First-principles data

Formula & Space group & Case & experiment & Method & Remark & Result \\
\hline
HfCrN2 & P4/mmm & - & - & GGA-PBE & - & net magnetic moment μ 0.71 μB/atom \\
InAlB$_2$Sb$_4$ & P-4m2 & (110)-plane biaxial strain: +1% & - & revPBE & - & N(E) within ~0.4 eV of E$_F$ 0.111 states/eV per atom \\
Cu2OSe & P3m1 & - & - & LDA & - & theoretical band gap 0.00 eV \\
AlB7As8 & Imm2 & - & - & SCAN & doubtful: it includes the strain energy of another functional's geometry & formation enthalpy 0.43 eV per atom \\
Hf$_2$SrBaO$_6$ & Amm2 & - & - & MACE-MPA-0 (machine-learned potential) & - & frequency of the lowest Γ-point optical mode (negative values denote imaginary frequencies) 54.36 1/cm \\
Sn$_2$ZnNa$_6$ & C2/m & (010)-plane biaxial strain: -2.4% & Sn2ZnNa6 (C2/m): a = 10.077, b = 5.473, c = 9.316 Å (single crystal, 293 K, single-crystal X-ray diffraction, on the paper's own axes) & r²SCAN & - & cell length a 9.761 Å; b lattice parameter 5.492 Å; lattice parameter c 9.062 Å; crystal density 3.042 g/cc; average distance from each atom to its closest neighbor 2.925 Å; shortest Zn–X distance (X in the first shell) 2.543 Å \\
CdZnTe2 & P3m1 & +2% biaxial strain in the (0001) plane, other dimensions held & - & r²SCAN & - & average distance from each atom to its closest neighbor 2.731 Å; shortest Te–X distance (X in the first shell) 2.673 Å; longest Te bond length in the first coordination shell 2.856 Å \\
D019 YAl3 & P63/mmc & -3.6% biaxial strain in the (0001) plane, other dimensions held & - & GGA-PBEsol & - & average distance from each atom to its closest neighbor 2.786 Å; shortest Al–X distance (X in the first shell) 2.726 Å; longest Al bond length in the first coordination shell 3.280 Å \\
columbite TiO$_2$ & - & (100)-plane biaxial strain: +1% & unstrained TiO2 (P42/mnm): volume 10.38 Å³/atom (diffraction) & PET-MAD-S 1.6 (machine-learned potential) & - & volume per atom 10.3 Å³/atom \\
WCd$_3$S$_6$ & Fm-3m & - & - & GGA-PBE & - & crystal density 4.943 g/cc; average distance from each atom to its closest neighbor 2.599 Å; cell length a 9.860 Å; mean distance between the Cd site and its first-shell neighbors 3.307 Å \\
Co$_3$Ru$_3$MoTi & P4mm & - & - & MACE-MPA-0 (machine-learned potential) & without LO-TO splitting & ω$_{max}$(Γ) 220 1/cm \\
zinc-blende AlAs & - & -3% uniaxial strain parallel to [111] & unstrained AlAs (F-43m): smallest direct gap 3.01 eV (300 K) & HSE06@PBE & - & theoretical smallest direct gap 2.440 eV \\
Ti$_2$SrBaO$_6$ & Fm-3m & (001)-plane biaxial strain: +1.5% & - & GGA-PBE & - & volume per atom 12.9 Å³/atom \\
Li6PBi & P-6m2 & -1.5% biaxial strain in the (0001) plane & - & PET-OMAD-S (machine-learned potential) & - & frequency of the lowest Γ-point optical mode (negative values denote imaginary frequencies) -128.0 1/cm \\
Ga$_2$NbTi & Pmmm & (001)-plane biaxial strain: -1.5% & - & GGA-PBE & - & volume per atom 16.0 Å³/atom \\
Y2HfGeO7 & Cm & - & - & MACE-MPA-0 (machine-learned potential) & - & volume per atom 15.5 Å³/atom \\